At the PET-OMAD-S (machine-learned potential) level, monoclinic TlCuTiS3 (P2_1/m, #11) shows a cell volume per atom of 19.8 Å³/atom.
According to hybrid DFT (HSE06), tetragonal Ta3Hf4 (I4/mmm, #139) has a cell volume per atom of 20.7 Å³/atom.
At the r2SCAN+SOC level, orthorhombic Mg2PtPd3 (Cmmm, #65) shows a cell volume per atom of 15.4 Å³/atom.
According to DFT (r2SCAN), trigonal TiTaGaC (P-3m1, #164) has a cell volume per atom of 13.9 Å³/atom.
According to PET-MAD-S 1.6 (machine-learned potential), MnP-type IrSi (Pnma) (+4.5% uniaxial strain along [010]) has a cell volume per atom of 14.7 Å³/atom. When unstrained IrSi (Pnma) is measured, the volume is 13.99 Å³/atom (diffraction).
At the SevenNet-0 (machine-learned potential) level, LaPt2Ga (P63/mmc) shows a cell volume per atom of 21.1 Å³/atom.
According to r2SCAN+D3(BJ), monoclinic ZrPtS4 (P2/m, #10) (uniaxial [001] strain of +1%) has a cell volume per atom of 20.7 Å³/atom.
At the DFT (r2SCAN) level, monoclinic Sc3TiN4 (P2/c, #13) shows a cell volume per atom of 10.9 Å³/atom.
According to DFT-PBEsol, ScAg2O4 (I41/a) (+1% biaxial strain in the (001) plane) has a cell volume per atom of 11.5 Å³/atom.
According to SOGGA11, rhombohedral Zr2AuIn3 (R-3m, #166) has a cell volume per atom of 22.2 Å³/atom.
According to DFT (r2SCAN), tetragonal PtNi2CuAl4 (P4mm, #99) has a cell volume per atom of 12.7 Å³/atom.
At the DFT-PBEsol level, B2 MnPd (remark: not the ground state) shows a cell volume per atom of 14.5 Å³/atom. When it is measured, the volume is 15.63 Å³/atom (diffraction).
According to r2SCAN+rVV10, rhombohedral Ca3Ni7SiGe (R-3m, #166) (R-3m-ordered, unlike-pair fraction 0%) has a cell volume per atom of 14.6 Å³/atom.
According to DFT (r2SCAN), SrIr2Si2 (I4/mmm) (-1.5% uniaxial strain along [100]) has a cell volume per atom of 17.8 Å³/atom.
At the DFT (r2SCAN) level, monoclinic Cd2Hg3ZnS6 (Cm, #8) (at 8 gigapascals) shows a cell volume per atom of 22.0 Å³/atom.
According to hybrid DFT (HSE06), orthorhombic WAs (Pnma, #62) ((001) biaxial strain, ε = +1%) has a cell volume per atom of 16.2 Å³/atom.
According to Tersoff (force field), Ge7Si (P-4m2) (-2.4% biaxial strain in the (001) plane) has a cell volume per atom of 21.6 Å³/atom.
According to HSE12s, EuZn (Pnma) has a cell volume per atom of 31.6 Å³/atom. When EuZn (Pm-3m) is measured, the volume is 27.61 Å³/atom (diffraction).
According to DFT (LDA), tetragonal Co4Fe3Ni (P-4m2, #115) (remark: doubtful) has a cell volume per atom of 9.9 Å³/atom.
At the MS0 level, rhombohedral AgBiTe2 (R-3m, #166) (initial structure: R-3m) shows a cell volume per atom of 28.3 Å³/atom. Experiment gives AgBiTe2 (P-3m1) a volume of 29.89 Å³/atom (diffraction).
According to DFT-PBEsol, rhombohedral PbGe11Si2 (R3m, #160) has a cell volume per atom of 23.5 Å³/atom.
According to GFN1-xTB (tight binding), rhombohedral GeBi2Te4 (R-3m, #166) has a cell volume per atom of 28.2 Å³/atom. In experiments on it, the volume is 29.61 Å³/atom (diffraction).
According to rigid-ion Morse (force field), tetragonal BaAl2ZrO6 (P4/mmm, #123) (at 10 gigapascals) has a cell volume per atom of 10.1 Å³/atom.
According to DFT (r2SCAN), tetragonal MnPd8 (I4/mmm, #139) ((110) biaxial strain, ε = -1.5%) has a cell volume per atom of 14.8 Å³/atom.